{"compound": "Mo₄SiCN₂", "space_group": "No. 25", "method": "DFT-PBEsol", "remark": "without LO-TO splitting", "highest-frequency Γ mode without LO–TO splitting [cm⁻¹]": 573}
{"compound": "LaCuSi", "space_group": "No. 194", "system": "lattice fixed to that of LaZnSi", "method": "PET-OMat-S (machine-learned potential)", "remark": "without LO-TO splitting", "highest-frequency Γ mode without LO–TO splitting [cm⁻¹]": 267}
{"compound": "Nb2TiSiC4", "space_group": "P3m1", "method": "SevenNet-l3i5 (machine-learned potential)", "remark": "without LO-TO splitting", "highest-frequency Γ mode without LO–TO splitting [cm⁻¹]": 776}
{"compound": "In₅AlP₄Sb₂", "space_group": "No. 156", "system": "+0.75% [11̄00] uniaxial strain", "method": "DFT-PBEsol", "remark": "without LO-TO splitting", "highest-frequency Γ mode without LO–TO splitting [cm⁻¹]": 405}
{"compound": "Mn₂AlB₂ MAB phase", "method": "DFT-r2SCAN", "remark": "without LO-TO splitting", "highest-frequency Γ mode without LO–TO splitting [cm⁻¹]": 920}
{"compound": "dhcp Pd", "system": "-1.6% [112̄0] uniaxial strain", "method": "MACE-MPA-0 (machine-learned potential)", "remark": "without LO-TO splitting", "highest-frequency Γ mode without LO–TO splitting [cm⁻¹]": 200}
{"compound": "Sr₂Zn₃CdO₆", "space_group": "No. 5", "method": "DFT-HSE06", "remark": "without LO-TO splitting", "highest-frequency Γ mode without LO–TO splitting [cm⁻¹]": 628}
{"compound": "Li5Br4F", "space_group": "R-3m", "method": "DFT-HSE06", "remark": "without LO-TO splitting", "highest-frequency Γ mode without LO–TO splitting [cm⁻¹]": 404}
{"compound": "Mg₄CuGa", "space_group": "No. 97", "system": "biaxial ε∥ = +3%, (100) plane", "method": "DFT-PBEsol", "remark": "without LO-TO splitting", "highest-frequency Γ mode without LO–TO splitting [cm⁻¹]": 270}
{"compound": "SnGe12Si3", "space_group": "P3m1", "system": "-1.5% biaxial strain in the (0001) plane", "method": "DFT-PBEsol", "remark": "without LO-TO splitting", "highest-frequency Γ mode without LO–TO splitting [cm⁻¹]": 392}
{"compound": "InAl₃AsP₃", "space_group": "No. 38", "method": "DFT-r2SCAN", "remark": "without LO-TO splitting", "highest-frequency Γ mode without LO–TO splitting [cm⁻¹]": 416}
{"compound": "Be₂Hg₄Se₅Te", "space_group": "No. 156", "method": "DFT-r2SCAN", "remark": "without LO-TO splitting", "highest-frequency Γ mode without LO–TO splitting [cm⁻¹]": 525}
{"compound": "HfZrBi", "space_group": "I4/mmm", "method": "DFT-r2SCAN", "remark": "without LO-TO splitting", "highest-frequency Γ mode without LO–TO splitting [cm⁻¹]": 244}
{"compound": "Hf₄AlB₂Te", "space_group": "No. 187", "method": "MACE-MPA-0 (machine-learned potential)", "remark": "without LO-TO splitting", "highest-frequency Γ mode without LO–TO splitting [cm⁻¹]": 424}
{"compound": "Nb₂S", "space_group": "No. 129", "system": "+3% [110] uniaxial strain", "method": "rVV10", "remark": "without LO-TO splitting", "highest-frequency Γ mode without LO–TO splitting [cm⁻¹]": 302}
{"compound": "V3S2", "space_group": "I4/mmm", "system": "at 6 GPa", "method": "optB88-vdW", "remark": "without LO-TO splitting", "highest-frequency Γ mode without LO–TO splitting [cm⁻¹]": 402}
{"compound": "YCuS₂", "space_group": "No. 166", "method": "PBEsol+U", "remark": "without LO-TO splitting", "highest-frequency Γ mode without LO–TO splitting [cm⁻¹]": 420}
{"compound": "CdZn₃S₃Te", "space_group": "No. 156", "system": "-1.5% [11̄00] uniaxial strain", "method": "Stillinger-Weber (force field)", "remark": "without LO-TO splitting", "highest-frequency Γ mode without LO–TO splitting [cm⁻¹]": 445}
{"compound": "LaPt2GaGe", "space_group": "I4mm", "method": "DFT-PBEsol", "remark": "without LO-TO splitting", "highest-frequency Γ mode without LO–TO splitting [cm⁻¹]": 227}
{"compound": "SrCu₂SiS₄", "space_group": "No. 121", "system": "biaxial ε∥ = +1.2%, (001) plane", "method": "DFT-PBEsol", "remark": "without LO-TO splitting", "highest-frequency Γ mode without LO–TO splitting [cm⁻¹]": 511}
{"compound": "Ba2BN2H", "space_group": "R-3m", "method": "PET-MAD-S 1.6 (machine-learned potential)", "remark": "without LO-TO splitting", "highest-frequency Γ mode without LO–TO splitting [cm⁻¹]": 1715}
{"compound": "Sn₆STe₅", "space_group": "No. 164", "system": "biaxial ε∥ = -1.5%, (101̄0) plane", "method": "DFT-r2SCAN", "remark": "without LO-TO splitting", "highest-frequency Γ mode without LO–TO splitting [cm⁻¹]": 185}
{"compound": "RuAu5", "space_group": "Cmmm", "method": "DFT-PBEsol", "remark": "without LO-TO splitting", "highest-frequency Γ mode without LO–TO splitting [cm⁻¹]": 177}
{"compound": "Pb₂HfOS₃", "space_group": "No. 71", "system": "lattice fixed to that of Ba₂HfOS₃", "method": "DFT-HSE06", "remark": "doubtful: two programs disagree under PBEsol; without LO-TO splitting", "highest-frequency Γ mode without LO–TO splitting [cm⁻¹]": 359}
{"compound": "2H-NbS2", "space_group": "P63/mmc", "system": "-1.2% biaxial strain in the (0001) plane", "method": "BEEF-vdW", "remark": "without LO-TO splitting", "highest-frequency Γ mode without LO–TO splitting [cm⁻¹]": 397, "experiment": "unstrained NbS2 (3-layer polytype, R3m): highest zone-centre phonon 450 cm⁻¹ (Raman spectroscopy)"}
{"compound": "GaAlNP", "space_group": "Pmc21", "method": "DFT-PBEsol", "remark": "without LO-TO splitting", "highest-frequency Γ mode without LO–TO splitting [cm⁻¹]": 695}
{"compound": "Sc₄Cu₄O₄SSe₃", "space_group": "No. 99", "method": "PET-OMAD-S (machine-learned potential)", "remark": "without LO-TO splitting", "highest-frequency Γ mode without LO–TO splitting [cm⁻¹]": 636}
{"compound": "MgV₂Te₄", "space_group": "No. 12", "method": "DFT-r2SCAN", "remark": "without LO-TO splitting", "highest-frequency Γ mode without LO–TO splitting [cm⁻¹]": 259}
{"compound": "monoclinic BaBiO₃", "space_group": "No. 12", "method": "DFT-HSE06", "remark": "without LO-TO splitting", "highest-frequency Γ mode without LO–TO splitting [cm⁻¹]": 574, "experiment": "highest zone-centre phonon 570 cm⁻¹ (monoclinic distorted perovskite, Raman scattering)"}
{"compound": "AuAsTe4", "space_group": "C2/m", "method": "DFT-HSE06", "remark": "without LO-TO splitting", "highest-frequency Γ mode without LO–TO splitting [cm⁻¹]": 157}
{"compound": "orthorhombic MoB", "system": "biaxial ε∥ = +1%, (010) plane", "method": "PET-OMat-S (machine-learned potential)", "remark": "without LO-TO splitting", "highest-frequency Γ mode without LO–TO splitting [cm⁻¹]": 608}
{"compound": "ScGa₄N₅", "space_group": "No. 87", "method": "PET-MAD-S 1.6 (machine-learned potential)", "remark": "without LO-TO splitting", "highest-frequency Γ mode without LO–TO splitting [cm⁻¹]": 663}